Compound; Symmetry; Case; Theory; Remark; Result; experiment
YPtIn; P-62m; -; r²SCAN; -; volume 21.7 Å³/atom; -
Sr9In5; P4/mmm; -; GGA-PBEsol; -; "density 4.28 g/cm³; states at Fermi level 0.79 per eV per atom"; -
HoOI; P4/nmm; -; r2SCAN+D4; without LO-TO splitting; highest zone-center phonon 532 cm-1; -
Ba3Au2Bi2; R3m; -; r2SCAN+rVV10; -; magnetic moment 0.00 μB/atom; -
corundum-type Mg4Ta2O9; P-3c1; -; r2SCAN+rVV10; -; volume 10.7 Å³/atom; volume 10.82 Å³/atom (diffraction)
Y₂Rh₃Ga; R-3m; -; r2SCAN+rVV10; -; "density 8.78 g/cm³; energy above competing phases -21 meV/atom; cohesive energy 5.77 eV/atom; states at Fermi level 0.45 per eV per atom"; -
Mg₂Pd₅ZnB₂; P4/mbm; -; GGA-PBEsol; -; "mean linear thermal expansion at 300 K in the full quasi-harmonic approximation by PBEsol 13.7 10⁻⁶/K; share of the other modes' expansion at 300 K that stiffening modes cancel, by PBEsol 1 %"; -
HoPd₂Si₂; I4/mmm; -; r²SCAN; -; volume 16.8 Å³/atom; volume 17.34 Å³/atom (diffraction)
Cs₃Na₂TaO₅; Cc; -; HSE; -; calculated band gap 3.81 eV; -
Sn(OH)Cl; C2/m; -; r2SCAN+rVV10; -; magnetic moment 0.00 μB/atom; -
NaBa2AuO4; P4/mmm; -; r²SCAN; -; calculated least direct gap 1.76 eV; -
PbInNbS₂; Amm2; -; GGA-PBEsol; -; magnetic moment 0.00 μB/atom; -
Hf₃Zr₃CoIn₂; P-62m; -; r²SCAN; -; volume 21.2 Å³/atom; -
WFeP; Pnma; -; r²SCAN; the magnetic order is undecided; magnetic moment 0.00 μB/atom; -
Sr(OH)F; Pmn2₁; -; r²SCAN; -; "largest coupling of a longitudinal thickness vibration 0.2 %; largest longitudinal piezoelectric strain coefficient 8.0 pC/N; largest longitudinal piezoelectric stress coefficient 0.10 C/m²; largest longitudinal piezoelectric voltage coefficient 122.0 mV m/N; hydrostatic piezoelectric coefficient 0.1 pC/N; largest piezoelectric shear coefficient 12.2 pC/N"; -
Ba₂HfTe₂Se₂; Pbam; -; r2SCAN+rVV10; without LO-TO splitting; highest zone-center phonon 197 cm-1; -
RbNbO₃; R3m; -; r²SCAN; -; "electronic permittivity 4.68; lowest optical vibration at Γ 164 cm⁻¹; highest vibration at Γ, with the longitudinal shift 782 cm⁻¹; mean frequency of the polar vibrations 318 cm⁻¹"; -
LiMgRhSn; F-43m; -; linear response in PBEsol; -; electron-phonon coupling λ 0.34; -
Sc₂TiN₃; P-3m1; wavelength: 633, thickness: 10; GGA-PBEsol; -; "least plasma energy over polarisations 3.23 eV; ratio of the second-greatest to the greatest of the three principal plasma energies 1; reflectance at 633 nm 26 %; plasmonic quality −ε1/ε2 at 633 nm 0.00; lightness L* 55; redness a* 6"; -
IrP2; Pa-3; -; r²SCAN; -; "density 9.16 g/cm³; energy above competing phases 222 meV/atom; cohesive energy 5.24 eV/atom; states at Fermi level 0.82 per eV per atom"; IrP2 (P21/c): density 9.325 g/cm³ (x-ray)
DyPd2In; Fm-3m; -; a learned potential, quasi-harmonic to first order, on a structure that the potential relaxed and DFT didn't; -; "mean linear thermal expansion at 300 K by a learned potential 15.3 10⁻⁶/K; mean linear thermal expansion from 300 to 1000 K by a learned potential 15.5 10⁻⁶/K; mean Grüneisen parameter at 300 K by a learned potential 2.49; thermal pressure coefficient at 300 K by a learned potential 5.36 MPa/K; thermal expansion along a at 300 K by a learned potential 15.3 10⁻⁶/K; thermal expansion along b at 300 K by a learned potential 15.3 10⁻⁶/K"; -
Zr₂NSe; P6₃/mmc; -; GGA-PBEsol; -; resistivity at 300 K 21.3 μΩ cm; -
tsumoite (BiTe); -; -; r2SCAN+rVV10; -; "plasmonic quality −ε1/ε2 at 1550 nm 0.00; reflectance at 1550 nm 54 %; contrast of the reflectance between polarisations at 1550 nm 3 points"; -
Zr3Nb2Si3C; Pc; -; r²SCAN; -; formation energy -0.67 eV/atom; -